Simulation summary

Calculations on CuAg3Hg2Si2S8 (P1) with DFT (PBEsol) yield a computed electronic band gap of 0.49 eV.

Calculations on C$_{5}$H$_{11}$NO$_{5}$ (Cc) (at 4 GPa) with HSE06+D3 yield a volume of 7.1 Å3/atom. Experimentally, C5H11NO5 (Cc) at ambient pressure has a volume of 8.36 Å³/atom (122 K, diffraction).

With DFT (PBEsol), we obtain for Ga3 Te4 (C2/m) a lattice parameter a of 13.48 Å, a b-axis length of 4.226 Å, a unit cell dimension c of 7.055 Å, a crystallographic density D$_{x}$ of 6.195 g cm⁻³, a mean distance to the closest neighbouring atom of 2.687 Å and a cell angle beta (conventional cell) of 106.3 °.

With BEEF-vdW, we obtain for C2 Mo1 Zr2 (P$\bar{6}$m2) (on the lattice of Ti2MoC2) a density of states N(E) averaged over approximately E$_{F}$ ± 0.2 eV of 0.305 states/eV per atom.

With HSE03, we obtain for XeF2 (Fm-3m) (remark: doubtful: it includes the strain energy of another functional's geometry) a ΔE (vs. I4/mmm phase) of 1160 meV atom⁻¹.

With hybrid DFT (HSE06), we obtain for Ge1 Li1 Lu1 Pd1 (F$\bar{4}$3m) a volume of 16.6 Å3/atom.

Calculations on Mg3HgZnS5 (R3m) with DFT (r2SCAN) yield a volume of 22.6 Å3/atom.

Calculations on Ag1 Li2 P1 Se4 (I$\bar{4}$2m) with vdW-DF3-opt1 yield a computed smallest valence-to-conduction band gap at the same k-point of 1.495 eV.

Calculations on Ca2 O8 Si3 (C2/m) (+0.5% biaxial strain in the (001) plane) with PET-OMat-S (machine-learned potential) yield an energy relative to the unstrained structure of 0.341 meV atom⁻¹ and an average in-plane stress (tensile positive) of 1.027 GPa.

With DFT (PBEsol), we obtain for Co4 Pb1 U1 (F$\bar{4}$3m) a formation energy from the elements of 0.06 eV atom⁻¹.

With HSE06+BSE, we obtain for Ag2 F4 O2 Ru1 (C2/m) a median of the optical transition energies of 4.002 eV.

Calculations on O1 Pb1 (P4/nmm) with DFT (LDA) yield a volume of 17.5 Å3/atom. Experimentally, O1 Pb1 (P4/nmm) has a volume of 19.67 Å³/atom (182 K, diffraction).